Simulation summary

GFN1-xTB (tight binding) run on N8PbSi5 (I-4) finished: cell volume per atom = 11.3 A^3/atom
PBEsol run on Ta4WC5 (R-3m) finished: cell volume per atom = 10.8 A^3/atom
r2SCAN run on CdLi2Sn (Fm-3m) finished: cell volume per atom = 18.7 A^3/atom
PBE run on CsCu3O2 (P-3m1) (remark: doubtful) finished: cell volume per atom = 22.5 A^3/atom; vs expt.: volume 21.65 Å³/atom (diffraction)
SevenNet-l3i5 (machine-learned potential) run on BaCaO6Sn2 (Pmm2) finished: cell volume per atom = 14.2 A^3/atom
LDA run on In2TeSe (P-6m2) finished: cell volume per atom = 31.3 A^3/atom
r2SCAN run on B2 MgY finished: cell volume per atom = 27.7 A^3/atom; vs expt.: volume 27.37 Å³/atom (diffraction)
PBE run on SnSi2O6 (C222) finished: cell volume per atom = 16.5 A^3/atom